Calculated properties

According to MACE-MPA-0 (machine-learned potential), GaInNAs in #25 (remark: doubtful: it relaxed to a cell whose proportions differ from the given one's by over 8%) has a formation energy of -0.05 eV per atom.
At the r²SCAN level, ordered Sc0.5In0.5N in #115 (remark: doubtful: it includes the strain energy of another functional's geometry) shows a formation energy of -0.96 eV per atom.
In the lab, Nb3Al (Pm-3n) shows a formation enthalpy of -77 kJ/mol (powder, 298 K, Knudsen effusion vapour pressure). At the GGA-PBE level, Nb3Al in Immm (remark: doubtful: it includes the strain energy of another functional's geometry) shows a formation energy of -0.11 eV per atom.
At the PW91 level, CuCaP in #194 (remark: doubtful: it includes the strain energy of another functional's geometry) shows a formation energy of -0.90 eV per atom.
According to PET-OMAD-S (machine-learned potential), SnKP in #194 has a formation energy of -0.12 eV per atom.
At the r²SCAN level, L10 IrNb (remark: doubtful: it includes the strain energy of another functional's geometry) shows a formation energy of -0.55 eV per atom.
According to GGA-PBEsol, TiTaC in #156 has a formation energy of -0.65 eV per atom.
In experiments on BaO (cubic, Fm-3m), the formation enthalpy is -2.84 eV/atom (298 K). According to r2SCAN+D3(BJ), BaO in P63/mmc (remark: doubtful: it includes the strain energy of another functional's geometry) has a formation energy of -2.70 eV per atom.
At the revPBE level, NaNGeO in #160 shows a formation energy of -0.09 eV per atom.
According to LDA, NiCoSi2 in #123 has a formation energy of -0.49 eV per atom.
At the r²SCAN level, Mo2Ta in #139 shows a formation energy of -0.18 eV per atom.
According to PET-OMat-S (machine-learned potential), AgW3 in #221 has a formation energy of 0.53 eV per atom.